optB86b-vdW predicts that Li2Al3Ag3 (Pmmm) (1 + 1 superlattice) (remark: doubtful: it includes the strain energy of another functional's geometry) has an E_f of -0.17 eV/atom.

LDA predicts that a two-dimensional (2D) nanosheet of indium(II) telluride (double layer, interlayer rotation 180°, Te at the In top site) has an EA of 4.16 eV.

PBEsol gives Ga2Al2PAs2Sb (Amm2) (1/1 SL) (remark: doubtful: the gap is so narrow that the bands may be inverted) an electron effective mass m* of 0.06 m₀.

PBEsol predicts that PbAg (P4/mmm) (1/1 SL) has a mass density of 11.42 g/cm^3, an average nearest-neighbour interatomic distance of 3.100 Å, a unit-cell edge length a of 3.518 Å, a c-axis length of 3.701 Å, a mean interatomic distance between lead and its 12 nearest neighbouring atoms of 3.240 Å and a mean interatomic distance between silver and its 12 nearest neighbouring atoms of 3.240 Å.

WC predicts that a two-dimensional (2D) nanosheet of BiSnSbTe4 has an EA of 4.41 eV.

rev-vdW-DF2 gives a two-dimensional (2D) nanosheet of CdSiSeTe2 (parallel-stacked bilayer, Te on top of Si) (remark: doubtful) a work function φ of 4.75 eV.

PBEsol predicts that Sn5PbLaCa (Pmm2) (3/3 SL) has an average DOS within approximately ±0.4 eV of the Fermi level of 0.511 states/eV per atom.

PBEsol predicts that GaInPAs (Pmm2) (3/3 SL) has an electron effective mass m* of 0.03 m₀.

LDA gives Cd3HgSeSTe2 (P3m1) (1 + 1 superlattice) an average volume per atom of 29.8 Å³ per atom.

r2SCAN+rVV10 predicts that a sheet of WS2 has an ionization potential (IP) of 5.96 eV.

PBE+SOC predicts that a two-dimensional (2D) nanosheet of GeSb2S4 (remark: doubtful) has an EA of 5.05 eV.

HSE06 predicts that a two-dimensional (2D) nanosheet of bismuth triselenide (double layer, interlayer rotation 180°, Se at the Bi top site) has an EA of 4.92 eV.

MACE-MPA-0 (machine-learned potential) predicts that calcite-type indium(III) borate has an average volume per atom of 10.9 Å³ per atom. In the lab, InBO3 (R-3c) shows a volume of 10.36 Å³/atom (296 K, diffraction).

PBEsol predicts that CaH2 (Fm-3m) (remark: doubtful) has a Hill-averaged shear modulus GH of 32.47 GPa, a Young's modulus (Voigt–Reuss–Hill average) of 78.98 GPa, a C11 of 94.03 GPa, a C12 of 22.55 GPa, a C44 of 30.46 GPa and a Voigt-Reuss-Hill Poisson ratio ν_VRH of 0.216.

PBE+D3 gives BaSrO4 (P4/mmm) (1 + 1 superlattice) a hole eff. mass (directional harmonic avg.) of 2.786 m₀.

LDA predicts that a two-dimensional (2D) nanosheet of Bi2SeTe2 (2L, θ = 180°, Te atop Te) has a calculated smallest valence-to-conduction band gap at the same k-point of 0.817 eV.